Computed values

BaSiCl4F2 (I4/mmm, tetragonal)
functional: r²SCAN
average volume per atom: 30 A^3/atom

AgMg2Ga (R3m, rhombohedral)
functional: r²SCAN
average volume per atom: 19 A^3/atom

SrCaO4 (C2, monoclinic)
functional: r2SCAN-L
average volume per atom: 14 A^3/atom

Sc2InN (R-3m, rhombohedral)
functional: r²SCAN
average volume per atom: 17 A^3/atom

alpha-AuO2F6, pressurized to 4 GPa
functional: HSE06+D3(BJ)
average volume per atom: 12 A^3/atom
measured: AuO2F6 (P-1) at ambient pressure: volume = 13.06 Å³/atom (diffraction)

LiMgBO3 (P-1, triclinic)
functional: r²SCAN
average volume per atom: 9 A^3/atom

Sc4PdNi2Cu (R-3m, rhombohedral), -0.5% equibiaxial strain in (10-10)
functional: MACE-MPA-0 (machine-learned potential)
average volume per atom: 17 A^3/atom

TaNi2As2 (P-3m1, trigonal)
functional: r²SCAN
average volume per atom: 15 A^3/atom

Ge2As2Te5 (P-3m1), -1.6% biaxial strain in the (10-10) plane
functional: rVV10
average volume per atom: 28 A^3/atom

V2Se2BrCl (Pm)
functional: rVV10
average volume per atom: 23 A^3/atom

LuAl (Pm-3m), -0.8% uniaxial strain along [001]
functional: r2SCAN+SOC
average volume per atom: 21 A^3/atom

SnGe4SSe4 (R3m)
functional: SG4
remark: doubtful: it relaxed to a cell whose proportions differ from the given one's by over 8%
average volume per atom: 22 A^3/atom